DFT results

Formula & Space group & Method & Shear modulus [GPa] & Tensile modulus [GPa] & measured \\
\hline
MoAlGe & #153 & r2SCAN meta-GGA & 121 & 296 & - \\
YGa3 & #221 & r2SCAN meta-GGA & 40 & 102 & - \\
YTaN2 & #62 & r2SCAN meta-GGA & 155 & 380 & - \\
YCuAl & #189 & r2SCAN meta-GGA & 45 & 116 & - \\
TiTaSi & Fddd & r2SCAN meta-GGA & 127 & 311 & - \\
Ba8Zr3Sb4O24 & Pm-3m & r2SCAN meta-GGA & 88 & 217 & - \\
Si2C2H3Cl5 & P-1 & r2SCAN meta-GGA & 2 & 6 & - \\
B2 MnNi & Pm-3m & r2SCAN meta-GGA & 70 & 183 & - \\
MoNiP2 & #194 & r2SCAN meta-GGA & 117 & 294 & - \\
alpha-WB & I41/amd & r2SCAN meta-GGA & 221 & 550 & WB (β, orthorhombic Bf CrB-type, Cmcm): Young's modulus = 608 GPa \\
Lu2Se & P63/mmc & r2SCAN meta-GGA & 46 & 111 & - \\
BaTa2Nb2O6 & #123 & r2SCAN meta-GGA & 131 & 328 & - \\
MnNi2 & Cmmm & r2SCAN meta-GGA & 86 & 222 & - \\
brannerite-type CdV2O6 & C2/m & r2SCAN meta-GGA & 45 & 114 & - \\
Ni2ScSbO6 & R3 & r2SCAN meta-GGA & 90 & 234 & - \\
Y6Cu2In & Immm & r2SCAN meta-GGA & 25 & 66 & - \\
Sc2OSe2 & #12 & r2SCAN meta-GGA & 37 & 95 & - \\
Ti8C5 & R-3m & r2SCAN meta-GGA & 122 & 298 & - \\
cementite-type Co3C & - & r2SCAN meta-GGA & 72 & 198 & - \\
Ti3AlC2 MAX phase & - & r2SCAN+rVV10 & 141 & 332 & shear modulus = 124 GPa (295 K, pulse-echo ultrasound), Young's modulus = 297 GPa \\
Dy3Pd2Hg3 & #189 & r2SCAN meta-GGA & 30 & 81 & - \\
Aurivillius-phase CaBi2Ta2O9 & #36 & r2SCAN meta-GGA & 67 & 159 & - \\
HfZrN2 & #123 & DFT (PBEsol) & 165 & 414 & - \\
Bi2Ti2O7 & #227 & r2SCAN meta-GGA & 81 & 213 & - \\
fergusonite YNbO4 & #15 & r2SCAN meta-GGA & 63 & 166 & - \\
BaAs2P & #12 & r2SCAN meta-GGA & 23 & 58 & - \\
CaEuAgSi3 & Fmmm & r2SCAN meta-GGA & 48 & 116 & - \\
HfZr2N & C2221 & r2SCAN meta-GGA & 73 & 187 & - \\
Zr2Zn2Al & #65 & r2SCAN meta-GGA & 70 & 175 & - \\
α-CdP2 & - & r2SCAN+rVV10 & 30 & 77 & - \\
La2(CN2)3 & #15 & r2SCAN meta-GGA & 34 & 89 & - \\
Pb5Te4Se & #139 & r2SCAN+rVV10 & 28 & 69 & - \\